Computed values

LaHgHfAs3 (P21/m); r2SCAN; volume: 23.5 Å³/atom
intermetallic Y2ZrAg3 (P-3m1); PBEsol; energy of formation: -0.19 eV/atom
MgZrO3 (magnesium zirconium oxide) (Imma); HSE06; computed smallest direct gap: 4.785 eV
NaInS2 (sodium indium sulfide) (P-3m1); r2SCAN; lattice constant a: 3.796 Å; lattice constant c: 6.757 Å; density: 3.977 g/cm³; mean distance to the nearest neighbour: 2.709 Å
intermetallic TiRuRhIn (F-43m); r2SCAN; density of states within about 0.2 eV of the Fermi level: 0.136 states/eV per atom; Drude plasma energy (mean over directions): 1.537 eV; resistivity times mean free path, ρλ (mean over directions): 76.16 10⁻¹⁶ Ω m²
monoclinic Ga2S3, +1.2% biaxial strain in the (001) plane; r2SCAN; volume: 22.4 Å³/atom; vs observed: unstrained Ga2S3 (Cc): volume = 21.34 Å³/atom (294 K, diffraction)
AlGa3PAs3 (Pmm2), -0.75% uniaxial strain along [010]; LDA; computed smallest direct gap: 0.978 eV
TiAu2Cd (Fm-3m); PBEsol; volume: 17.3 Å³/atom
HfS2 (C2/m); r2SCAN; mean distance from Hf to its 6 nearest neighbours: 2.540 Å
TiOs2Ge (titanium osmium germanide) (Fm-3m); HSE06; volume: 13.9 Å³/atom
Sc2Se3 (scandium selenide) (C2/c); PBEsol; lowest optical phonon at the zone centre (negative if imaginary): 60.93 cm⁻¹; mean lattice thermal conductivity at 300 K: 4.168 W/(m K); mean lattice thermal conductivity at 300 K with a single isotope of each element: 4.264 W/(m K)
Rb2KTeH (P4/mmm); SCAN; computed band gap: 2.84 eV
GaAlS2Se (Cm), +0.5% biaxial strain in the (100) plane; HSE06; computed band gap: 2.93 eV
In2SnI4 (indium tin iodide) (C2/m), at 2 GPa; PET-OMAD-S (machine-learned potential); volume: 33.3 Å³/atom
Ni2Si3 (nickel silicide) (P6_3/mmc); PET-OMat-S (machine-learned potential); elastic constant C44: 80.29 GPa; Poisson's ratio (Hill average): 0.332; longitudinal speed of sound in a polycrystal: 6.699 km/s; transverse speed of sound in a polycrystal: 3.363 km/s; elastic Debye temperature: 476.3 K
Ba3P2O2Se6 (P-3m1), +1.5% biaxial strain in the (0001) plane, other dimensions held; PBEsol; computed smallest direct gap: 0.875 eV
HfW5Ga2 (P-4m2); HSE06; computed band gap: 0.00 eV
HfIrCu4 (F-43m); PBEsol; bulk modulus: 205 GPa
Rb2Ag2ThO4 (rubidium silver thorium oxide) (C2/m); HSE06; computed smallest direct gap: 3.668 eV
Ga2MgGeN4 (I-42m), -1.5% uniaxial strain along [001], other dimensions held; PET-OMat-S (machine-learned potential) (remark: without LO-TO splitting); top optical phonon: 693 cm-1
intermetallic Mg4Au4GaSn3 (P-43m); MACE-MPA-0 (machine-learned potential); energy of formation: -0.43 eV/atom
intermetallic ZrAuZn4 (P6/mmm); PBEsol; density of states within about 0.2 eV of the Fermi level: 0.398 states/eV per atom
Zr4C3N (Pm-3m); MS2; computed band gap: 0.00 eV
V2Cs2TeSSe4 (P1); PBEsol; lattice constant a: 6.032 Å; lattice constant b: 7.274 Å; lattice constant c: 7.887 Å; density: 4.645 g/cm³; mean distance to the nearest neighbour: 2.565 Å
intermetallic Ag3In (I4/mmm); PET-OMat-S (machine-learned potential); volume: 19.0 Å³/atom; vs observed: Ag3In (Pm-3m): volume = 17.79 Å³/atom (diffraction)
Ga6BAs7 (R3m); N12; energy of formation: -0.20 eV/atom
LuAuF6 (lutetium gold fluoride) (R-3); SevenNet-l3i5 (machine-learned potential) (remark: doubtful: it relaxed to a cell whose proportions differ from the given one's by over 8%); lowest optical phonon at the zone centre (negative if imaginary): -108.2 cm⁻¹
MoSn2 (I4/mcm); PBEsol; density of states within about 0.2 eV of the Fermi level: 0.489 states/eV per atom; shear modulus (Hill average): 83.45 GPa; Young's modulus (Hill average): 206.4 GPa; elastic constant C11: 241.0 GPa; elastic constant C12: 61.40 GPa; elastic constant C13: 78.30 GPa
intermetallic YHf2 (R-3m); HISS+SOC; density of states within about 0.2 eV of the Fermi level: 0.594 states/eV per atom; mean Fermi velocity: 4.072 10⁵ m/s
Tl2Al3P3S3 (Pm); r2SCAN; volume: 23.8 Å³/atom
intermetallic LaCdGa2Al (I-4m2); r2SCAN; phonon-limited resistivity at 300 K: 37.8 μΩ cm
Mg3ZnTe4 (magnesium zinc telluride) (P-43m); HSE06; computed band gap: 2.77 eV